Calculated properties

Calculations on tetragonal V2MnRu (P4/mmm, No. 123) (same cell size and shape as V2MnCo) with vdW-DF-cx yield an average DOS within approximately ±0.2 eV of the Fermi level of 0.729 states/eV per atom and an average band velocity magnitude at EF of 3.309 10⁵ m/s. With DFT-LDA, we obtain for orthorhombic CuFePCl (Pmm2, No. 25) a magnetic moment of 0.00 Bohr magnetons per atom. Calculations on orthorhombic GeTiO3 (Amm2, No. 38) with r2SCAN meta-GGA yield an average volume per atom of 12.2 A^3/atom. With DFT (PBE), we obtain for tetragonal FeMn2CSn (P4/mmm, No. 123) (under 8 GPa pressure) an average volume per atom of 11.3 A^3/atom. With DFT (PBEsol), we obtain for tetragonal Ca2BiNbO6 (P4/mmm, No. 123) (same cell size and shape as Sr2BiNbO6) a mean nearest-neighbour distance of 2.220 Å and an average distance from the Ca site to its 12 nearest neighbors of 2.987 Å. Calculations on orthorhombic CuSbF4 (Cmmm, No. 65) (under 6 GPa pressure) with SevenNet-l3i5 (machine-learned potential) (remark: doubtful: it relaxed to a cell whose proportions differ from the given one's by over 8%) yield an average volume per atom of 14.0 A^3/atom. With PBE+U, we obtain for rhombohedral ScBi2FeO6 (R3, No. 146) ((0001) biaxial strain, ε = +1%) (remark: doubtful) a me* of 4.28 m_0. With DFT (PBEsol), we obtain for monoclinic ordered In0.4Ga0.6As (C2, No. 5) (uniaxial strain ε = -3.6% along [100]) an E_strained − E_unstrained of 7.996 meV/atom and a uniaxial tensile stress (negative in compression) of -2.765 GPa. Calculations on wurtzite SiC with DFT (PBE) yield an average volume per atom of 10.5 A^3/atom. As measured, it has a volume of 10.34 Å³/atom (diffraction). With DFT-LDA, we obtain for cubic Li3In (Fm-3m, No. 225) an average volume per atom of 16.8 A^3/atom. Calculations on tetragonal MgGeO2 (P4/nmm, No. 129) with rev-vdW-DF2 yield a computed minimum direct band gap of 0.942 eV. With DFT (PBEsol), we obtain for hexagonal Cs2Se (P6_3/mmc, No. 194) a K0 of 16 GPa. Calculations on rhombohedral La2PbSnO6 (R-3, No. 148) with rSCAN yield a computed minimum direct band gap of 3.166 eV. With r2SCAN meta-GGA, we obtain for IrPt2NiSi4 (Pm) an average DOS within approximately ±0.2 eV of the Fermi level of 0.229 states/eV per atom. With DFT (PBEsol), we obtain for orthorhombic ThPd (Pnma, No. 62) ((001) biaxial strain, ε = +0.5%) an average DOS within approximately ±0.2 eV of the Fermi level of 0.862 states/eV per atom, an E_strained − E_unstrained of 0.285 meV/atom and a half-trace of the in-plane stress tensor (compression negative) of 0.418 GPa. With PET-OMat-S (machine-learned potential), we obtain for monoclinic Tl2BiSbTe4 (C2/m, No. 12) an average volume per atom of 35.9 A^3/atom. With PET-MAD-S 1.6 (machine-learned potential), we obtain for tetragonal Li2TiF6 (P4_2/mnm, No. 136) ((001) biaxial strain, ε = -1.5%) an average volume per atom of 10.3 A^3/atom. In the lab, unstrained Li2TiF6 (P42/mnm) shows a volume of 10.64 Å³/atom (diffraction). With DFT (PBEsol), we obtain for tetragonal SrBaPb2S6 (I-42m, No. 121) (under 2 GPa pressure) a relative volume variation of -4.157 %. Calculations on a sheet of Sn2SSe (+3.2% uniaxial strain in its plane, at right angles to a shortest lattice vector, other dimensions held) with HSE06@PBE yield an ionization potential of 4.78 eV. With r2SCAN meta-GGA, we obtain for TaW (Cmmm) (remark: without LO-TO splitting) a maximum zone-center phonon frequency (no LO-TO splitting) of 195 cm^-1. Calculations on L10 FePd (P4/mmm, No. 123) (under 2.5 GPa pressure) with DFT (PBEsol) yield an a-axis length of 2.652 Å, a c-axis lattice parameter of 3.696 Å, a D_calc of 10.37 g/cm3, a mean nearest-neighbour distance of 2.633 Å, a minimum first-shell distance around Pd of 2.633 Å and a maximum first-shell bond length around palladium of 2.652 Å. In the lab, FePd (L1_0, P4/mmm) at ambient pressure shows a = 2.73, c = 3.73 Å (small primitive tetragonal cell). Calculations on L10 NiFe (under 1.5 GPa pressure) with EAM (force field) yield a lowest ω_opt(Γ) (< 0 if imaginary) of 382.3 cm^-1. With DFT (PBEsol), we obtain for a sheet of Sn3PbO4 (+0.8% uniaxial strain in its plane, at right angles to a shortest lattice vector) (remark: without LO-TO splitting) a maximum zone-center phonon frequency (no LO-TO splitting) of 515 cm^-1. With DFT-LDA, we obtain for cubic TaNiSi (F-43m, No. 216) an average volume per atom of 14.4 A^3/atom. With PBE0@PBE, we obtain for rhombohedral Ba2LaSbO6 (R-3, No. 148) ((0001) biaxial strain, ε = +2%) a computed electronic band gap of 6.07 eV. Calculations on FeCo5 (P-3m1) with r2SCAN meta-GGA yield an average DOS within approximately ±0.2 eV of the Fermi level of 0.676 states/eV per atom, a DOS spin polarization near EF of -64.48 % and a largest atomic spin magnetic moment of 2.969 μ_B. With DFT-LDA, we obtain for tetragonal KLaZr2O6 (I-42m, No. 121) (under 4.5 GPa pressure) an average volume per atom of 13.0 A^3/atom. With MACE-MPA-0 (machine-learned potential), we obtain for rhombohedral LiNiP3O9 (R3, No. 146) an average volume per atom of 14.4 A^3/atom. Calculations on tetragonal PbCdSSe (P4/mmm, No. 123) with DFT-LDA yield an average DOS within approximately ±0.2 eV of the Fermi level of 0.168 states/eV per atom and an average band velocity magnitude at EF of 6.498 10⁵ m/s. With MACE-MPA-0 (machine-learned potential), we obtain for tetragonal RuPtGeSi (P4mm, No. 99) a formation energy from the elements of -0.32 eV atom⁻¹. With DFT (PBE), we obtain for trigonal Zr2N2S (P-3m1, No. 164) an average volume per atom of 14.7 A^3/atom. When it is measured, the volume is 14.43 Å³/atom (diffraction). With LAK, we obtain for orthorhombic HfZrTi2Si8 (C222, No. 21) (strained +3.6% in shear between [100] and [001]) an average DOS within approximately ±0.4 eV of the Fermi level of 0.308 states/eV per atom.